DFT results

Crystal & System & Theory & Direction-averaged optical dielectric constant & Long-wavelength index of refraction (isotropic average) & measured \\
\hline
diamond (C) & shear strain of +3.6% between the [110] and [001] directions & PBE+D4 & 5.853 & 2.419 & unstrained C (Fd-3m): electronic permittivity = 5.7; unstrained C (diamond, Fd-3m): refractive index = 2.38 (average index) \\